Benchmark for Na2ZrSe3 (C2/m)

Volume
- calculated, PET-OMAD-S (machine-learned potential): 23.54 Å³/atom
- calculated, PBE: 24.52 Å³/atom
- calculated, MACE-MPA-0+D3(BJ) (machine-learned potential): 23.27 Å³/atom
- calculated, r2SCAN+rVV10: 23.53 Å³/atom
- calculated, HSE06: 24 Å³/atom
- calculated, r2SCAN: 23.96 Å³/atom
- calculated, PBEsol: 23.42 Å³/atom
- measured: 23.81 Å³/atom (diffraction)